Within PBEsol, HfTaAl2 [P4/mmm] is found to have a C33 of 192.1 GPa, a C44 of 117.6 GPa, a ħω_p (directional average) of 5.975 eV, an ωp (basal plane) of 5.976 eV, an intraband plasma energy for polarisation parallel to the c axis of 5.975 eV and a direction-averaged ρλ of 9.121 10⁻¹⁶ Ω m².
Within PBEsol, SrPt2B2C [I4/mmm] is found to have a C33 of 316.1 GPa, a C44 of 66.34 GPa, a ħω_p (directional average) of 3.774 eV, an ωp (basal plane) of 3.582 eV, an intraband plasma energy for polarisation parallel to the c axis of 4.131 eV and a direction-averaged ρλ of 25.73 10⁻¹⁶ Ω m².
Within rVV10, GeSc4STe6 [P-3m1] is found to have a C33 of 51.41 GPa, a C44 of 14.82 GPa, a Voigt-Reuss-Hill Poisson ratio ν_VRH of 0.260, a longitudinal wave speed cL in a polycrystal of 3.448 km s⁻¹, a polycrystalline transverse sound velocity of 1.963 km s⁻¹ and an elastic-constant Debye temperature TD of 212.4 K.
Within HSE06, Ba2PtAgN [P4/mmm] is found to have a C33 of 233.6 GPa, a C44 of 21.01 GPa, a Voigt-Reuss-Hill Poisson ratio ν_VRH of 0.285, a longitudinal wave speed cL in a polycrystal of 3.563 km s⁻¹, a polycrystalline transverse sound velocity of 1.953 km s⁻¹ and an elastic-constant Debye temperature TD of 219.1 K.
Within PBEsol, TiNi6P4 [P-6m2] is found to have a C33 of 269.0 GPa, a C44 of 53.39 GPa, a Voigt-Reuss-Hill Poisson ratio ν_VRH of 0.393, a longitudinal wave speed cL in a polycrystal of 6.293 km s⁻¹, a polycrystalline transverse sound velocity of 2.646 km s⁻¹ and an elastic-constant Debye temperature TD of 396.1 K.
Within PBEsol, GaAl2N2As [I-4m2] is found to have a C33 of 174.9 GPa, a C44 of 79.26 GPa, a ħω_p (directional average) of 2.789 eV, an ωp (basal plane) of 3.372 eV, an intraband plasma energy for polarisation parallel to the c axis of 0.773 eV and a direction-averaged ρλ of 36.38 10⁻¹⁶ Ω m².
HfTiB4 [P6/mmm] was studied in r2SCAN, where its C33 equals 464.9 GPa, its C44 equals 265.8 GPa, its Voigt-Reuss-Hill Poisson ratio ν_VRH equals 0.124, its longitudinal wave speed cL in a polycrystal equals 8.649 km s⁻¹, its polycrystalline transverse sound velocity equals 5.665 km s⁻¹ and its elastic-constant Debye temperature TD equals 881.8 K.
Within HSE06, HfTi2AlB [P4/mmm] is found to have a C33 of 354.8 GPa, a C44 of 87.26 GPa, a Voigt-Reuss-Hill Poisson ratio ν_VRH of 0.186, a longitudinal wave speed cL in a polycrystal of 6.766 km s⁻¹, a polycrystalline transverse sound velocity of 4.200 km s⁻¹ and an elastic-constant Debye temperature TD of 542.3 K.
Within PBEsol, KLi2P [R3m] is found to have a C33 of 47.55 GPa, a C44 of 2.69 GPa and a Voigt-Reuss-Hill Poisson ratio ν_VRH of 0.273.
Within HSE06, CdSn2As2 [R-3m] is found to have a C33 of 73.22 GPa, a C44 of 13.01 GPa, a Voigt-Reuss-Hill Poisson ratio ν_VRH of 0.327, a longitudinal wave speed cL in a polycrystal of 3.483 km s⁻¹, a polycrystalline transverse sound velocity of 1.764 km s⁻¹ and an elastic-constant Debye temperature TD of 202.4 K.
ZrMoZn6 [P4/mmm] was studied in PBEsol, where its C33 equals 138.2 GPa, its C44 equals 15.66 GPa, its Voigt-Reuss-Hill Poisson ratio ν_VRH equals 0.384, its longitudinal wave speed cL in a polycrystal equals 4.447 km s⁻¹, its polycrystalline transverse sound velocity equals 1.930 km s⁻¹ and its elastic-constant Debye temperature TD equals 262.4 K.
Within PBEsol, MgCdZn2S4 [I-42m] is found to have a C33 of 92.30 GPa, a C44 of 33.13 GPa, a highest phonon frequency at q = 0 for the cell used in the calculation of 369.0 cm-1, a Voigt-Reuss-Hill Poisson ratio ν_VRH of 0.341, a longitudinal wave speed cL in a polycrystal of 5.103 km s⁻¹ and a polycrystalline transverse sound velocity of 2.507 km s⁻¹.
W2Se3Te [P-6m2] was studied in rVV10, where its C33 equals 54.95 GPa, its C44 equals 14.95 GPa and its Voigt-Reuss-Hill Poisson ratio ν_VRH equals 0.226.
Within PBEsol, La6InAgZn4 [I4/mmm] is found to have a C33 of 67.45 GPa, a C44 of 33.45 GPa, a Voigt-Reuss-Hill Poisson ratio ν_VRH of 0.318, a longitudinal wave speed cL in a polycrystal of 3.435 km s⁻¹, a polycrystalline transverse sound velocity of 1.776 km s⁻¹ and an elastic-constant Debye temperature TD of 199.6 K.
Ti6AgSn2 [P-62m] was studied in PBEsol, where its C33 equals 135.5 GPa, its C44 equals 72.26 GPa, its Voigt-Reuss-Hill Poisson ratio ν_VRH equals 0.335, its longitudinal wave speed cL in a polycrystal equals 5.316 km s⁻¹, its polycrystalline transverse sound velocity equals 2.650 km s⁻¹ and its elastic-constant Debye temperature TD equals 338.3 K.
Within BEEF-vdW, SrCo2In2 [I4/mmm] is found to have a C33 of 106.0 GPa, a C44 of 36.16 GPa, a Voigt-Reuss-Hill Poisson ratio ν_VRH of 0.304, a longitudinal wave speed cL in a polycrystal of 3.981 km s⁻¹, a polycrystalline transverse sound velocity of 2.113 km s⁻¹ and an elastic-constant Debye temperature TD of 253.5 K.
Within PBEsol, HfTaCu [P4/nmm] is found to have a C33 of 233.3 GPa, a C44 of 74.66 GPa, a Voigt-Reuss-Hill Poisson ratio ν_VRH of 0.322, a longitudinal wave speed cL in a polycrystal of 4.167 km s⁻¹, a polycrystalline transverse sound velocity of 2.135 km s⁻¹ and an elastic-constant Debye temperature TD of 278.2 K.
Within PBEsol, ZrTi5W2Zn4 [I4/mmm] is found to have a C33 of 165.6 GPa, a C44 of 70.30 GPa, a Voigt-Reuss-Hill Poisson ratio ν_VRH of 0.320, a longitudinal wave speed cL in a polycrystal of 5.049 km s⁻¹, a polycrystalline transverse sound velocity of 2.599 km s⁻¹ and an elastic-constant Debye temperature TD of 345.6 K.
Ti3Mo2 [R-3m] was studied in PBEsol, where its C33 equals 269.5 GPa, its C44 equals 61.08 GPa, its ħω_p (directional average) equals 4.301 eV, its ωp (basal plane) equals 3.860 eV, its intraband plasma energy for polarisation parallel to the c axis equals 5.068 eV and its direction-averaged ρλ equals 8.674 10⁻¹⁶ Ω m².
Within CAM-B3LYP+SOC, BeLiAgGeS4 [I-4] is found to have a C33 of 94.84 GPa, a C44 of 32.91 GPa, a Voigt-Reuss-Hill Poisson ratio ν_VRH of 0.285, a longitudinal wave speed cL in a polycrystal of 5.399 km s⁻¹, a polycrystalline transverse sound velocity of 2.961 km s⁻¹ and an elastic-constant Debye temperature TD of 367.0 K.
WRu3Si4 [R3] was studied in HSE06, where its C33 equals 482.0 GPa, its C44 equals 80.29 GPa, its Voigt-Reuss-Hill Poisson ratio ν_VRH equals 0.297, its longitudinal wave speed cL in a polycrystal equals 6.413 km s⁻¹, its polycrystalline transverse sound velocity equals 3.444 km s⁻¹ and its elastic-constant Debye temperature TD equals 484.5 K.
Within PBEsol, CuInTe2 [R3m] is found to have a C33 of 88.93 GPa, a C44 of 14.44 GPa, a Voigt-Reuss-Hill Poisson ratio ν_VRH of 0.340, a longitudinal wave speed cL in a polycrystal of 3.449 km s⁻¹, a polycrystalline transverse sound velocity of 1.698 km s⁻¹ and an elastic-constant Debye temperature TD of 183.8 K. When CuInTe2 (I-42d) is measured, the longitudinal speed of sound is 3.516 km/s (polycrystal, 295 K, ultrasonic pulse-echo) and the transverse speed of sound is 1.85 km/s (at room temperature, by ultrasonic pulse-echo, on a polycrystal). When CuInTe2 (chalcopyrite, I-42d) is measured, the Debye temperature is 195 K (calorimetric, 0 K value, low-temperature specific heat). When CuInTe2 (I-42d) is measured, the Poisson's ratio is 0.313.
Within PBEsol, BaPbSO6 [P312] is found to have a C33 of 111.7 GPa, a C44 of 32.89 GPa, a Voigt-Reuss-Hill Poisson ratio ν_VRH of 0.335, a longitudinal wave speed cL in a polycrystal of 4.852 km s⁻¹, a polycrystalline transverse sound velocity of 2.418 km s⁻¹ and an elastic-constant Debye temperature TD of 331.1 K.
Rb4CsH5 [R-3m] was studied in optB88-vdW, where its C33 equals 25.17 GPa, its C44 equals 9.82 GPa, its Voigt-Reuss-Hill Poisson ratio ν_VRH equals 0.284, its longitudinal wave speed cL in a polycrystal equals 2.991 km s⁻¹, its polycrystalline transverse sound velocity equals 1.643 km s⁻¹ and its elastic-constant Debye temperature TD equals 184.4 K.
Rh4PtAl5 [P4/mmm] was studied in PBEsol, where its C33 equals 260.3 GPa, its C44 equals 112.8 GPa, its Voigt-Reuss-Hill Poisson ratio ν_VRH equals 0.318, its longitudinal wave speed cL in a polycrystal equals 5.947 km s⁻¹, its polycrystalline transverse sound velocity equals 3.071 km s⁻¹ and its elastic-constant Debye temperature TD equals 431.1 K.
Within PBEsol, ScRuGa5 [P4/mmm] is found to have a C33 of 166.7 GPa, a C44 of 61.82 GPa, a Voigt-Reuss-Hill Poisson ratio ν_VRH of 0.296, a longitudinal wave speed cL in a polycrystal of 4.915 km s⁻¹, a polycrystalline transverse sound velocity of 2.647 km s⁻¹ and an elastic-constant Debye temperature TD of 344.8 K.
Within PBEsol, LaAgF4 [P4/mmm] is found to have a C33 of 93.92 GPa, a C44 of 11.77 GPa, a median optical transition energy of 10.94 eV, a Voigt-Reuss-Hill Poisson ratio ν_VRH of 0.368, a longitudinal wave speed cL in a polycrystal of 4.261 km s⁻¹ and a polycrystalline transverse sound velocity of 1.946 km s⁻¹.
Within PBEsol, MgCaNi2P2 [P-3m1] is found to have a C33 of 125.4 GPa, a C44 of 53.61 GPa, a ħω_p (directional average) of 4.582 eV, an ωp (basal plane) of 4.948 eV, an intraband plasma energy for polarisation parallel to the c axis of 3.745 eV and a direction-averaged ρλ of 12.73 10⁻¹⁶ Ω m².
Sn4S3Se3Te2 [P3m1] was studied in rVV10, where its C33 equals 33.21 GPa, its C44 equals 10.32 GPa and its Voigt-Reuss-Hill Poisson ratio ν_VRH equals 0.329.
Within rVV10, SnPtS3Te [P3m1] is found to have a C33 of 33.62 GPa, a C44 of 14.13 GPa and a Voigt-Reuss-Hill Poisson ratio ν_VRH of 0.303.
Within PBEsol, Hf4ZnP [I422] is found to have a C33 of 232.1 GPa, a C44 of 97.56 GPa, a ħω_p (directional average) of 3.346 eV, an ωp (basal plane) of 3.072 eV, an intraband plasma energy for polarisation parallel to the c axis of 3.837 eV and a direction-averaged ρλ of 13.65 10⁻¹⁶ Ω m².
Within PBEsol, Mg2Y3Al [P-3m1] is found to have a C33 of 120.6 GPa, a C44 of 27.07 GPa, a ħω_p (directional average) of 3.016 eV, an ωp (basal plane) of 3.070 eV, an intraband plasma energy for polarisation parallel to the c axis of 2.907 eV and a direction-averaged ρλ of 16.75 10⁻¹⁶ Ω m².